First-principles data

CsAlSeS (Ama2), +0.5% uniaxial strain along [001] by MACE-MPA-0 (machine-learned potential) => V/N 37.1 Å³ per atom
scheelite-type CaMoO4 (I41/a), +2% biaxial strain in the (001) plane, other dimensions held by RS-DDH => calculated E_gap 5.89 eV; vs lab value: unstrained CaMoO4 (tetragonal scheelite, I41/a): band gap = 3.79 eV (powder, UV-vis diffuse reflectance)
NiAs-type TiS, -1.6% biaxial strain in the (10-10) plane by MACE-MPA-0 (machine-learned potential) => lowest zone-center optical phonon frequency (negative if imaginary) 207.3 cm-1
BiInCs2IBr5 (P1) by PBEsol => V/N 40.6 Å³ per atom
Na2HgSiS3Te (Cm), on the lattice of Ag2HgSiS3Te by rev-vdW-DF2 => calculated Eg (direct) 0.918 eV
Ti2Ba3S6 (I4/mmm) by PBEsol+DMFT => largest persistent d-electron local moment in the paramagnet 0.437 Bohr magnetons, maximum equal-time d-shell moment 1.524 Bohr magnetons, quasiparticle mass enhancement 1/Z 1.475
RbAlCl6 (P1) by PBEsol (remark: doubtful) => hole effective mass mh* harmonically averaged over directions 6.045 mₑ
SnGaZn2Au4La2 (C222) by PET-MAD-S 1.6 (machine-learned potential) (remark: doubtful: it relaxed to a cell whose proportions differ from the given one's by over 8%) => V/N 21.5 Å³ per atom
AlGa3InAs5 (Imm2) by TPSSh => calculated E_gap 1.10 eV
CdCaC4N4S4 (C2) by PBEsol (remark: doubtful: two programs disagree under PBEsol) => hole effective mass mh* harmonically averaged over directions 4.800 mₑ
4H-ZnS, +1.2% uniaxial strain along [11-20] by AM05 => V/N 19.5 Å³ per atom; vs lab value: unstrained ZnS (4-layer polytype, P63mc): volume = 19.81 Å³/atom (diffraction)
B2NP (Pmn21) by PET-OMat-S (machine-learned potential) => V/N 8.7 Å³ per atom
La6LuScO2 (Fm-3m), -0.5% biaxial strain in the (001) plane by MACE-MPA-0 (machine-learned potential) => strain-induced change in total energy 0.343 meV atom⁻¹, mean in-plane normal stress in the tension-positive convention -0.402 GPa
Cd6Te5Se (P31m) by r2SCAN => formation energy from the elements -0.59 eV/atom
zinc-blende SiGe, -0.5% uniaxial strain along [110] by r2SCAN => V/N 21.2 Å³ per atom
PtSrSeO6 (P312) by LDA (remark: doubtful: it includes the strain energy of another functional's geometry) => formation energy from the elements -1.62 eV/atom
PdSr2 (I4/mmm) by AM05 => lowest zone-center optical phonon frequency (negative if imaginary) 54.84 cm-1
Pd4Nb (I4/m) by r2SCAN => electronic DOS in a window of about ±0.2 eV centered on the Fermi energy 0.708 states/eV per atom
Mg2CdZn3O6 (P3m1) by MS1 (remark: doubtful: it includes the strain energy of another functional's geometry) => formation energy from the elements -1.75 eV/atom
LiO8 (Cm), at 6 GPa by r2SCAN => lowest zone-center optical phonon frequency (negative if imaginary) -37.38 cm-1
Sc4Ba4AsP3 (I4mm) by MS-PBEl => electronic DOS in a window of about ±0.4 eV centered on the Fermi energy 0.888 states/eV per atom
HgLi2SiSe4 (I-42m) by PBEsol => static εr 11.8
Ti2CO (P4/mmm) by PBEsol => lowest zone-center optical phonon frequency (negative if imaginary) 246.8 cm-1
ZrVRu2 (Fm-3m) by PBEsol (remark: without LO-TO splitting) => ω_max(Γ) 220 cm-1
CdPt2YCa (C2) by PBEsol => V/N 21.3 Å³ per atom
Pt4ZrHfMg2 (P4/mmm) by LDA => V/N 16.5 Å³ per atom
Hg5Se2Te3 (R3m), +0.75% uniaxial strain along [1-100] by SevenNet-l3i5 (machine-learned potential) (remark: without LO-TO splitting) => ω_max(Γ) 156 cm-1
IrRuTiMg (F-43m) by HSE06 => second-order elastic constant C44 92.79 GPa, isotropic Poisson ratio (VRH) 0.295, longitudinal wave speed cL in a polycrystal 5.642 km s⁻¹, shear sound speed (polycrystalline) 3.042 km s⁻¹, θD from the mean sound velocity 415.8 K
Y2NBi (P4/nmm), -2% biaxial strain in the (110) plane by HSE06 (remark: without LO-TO splitting) => ω_max(Γ) 525 cm-1
NbInNa2O4 (I-42m) by LDA => mean electronic dielectric constant ε∞ 4.277, polarization-averaged long-wavelength refractive index 2.068, refractive index difference ne − no -0.062
Bi2ZnK2Cs2 (R-3m) by HSE06 => formation energy from the elements -0.43 eV/atom
CoHf4Si (I422) by HSE06 => calculated E_gap 0.00 eV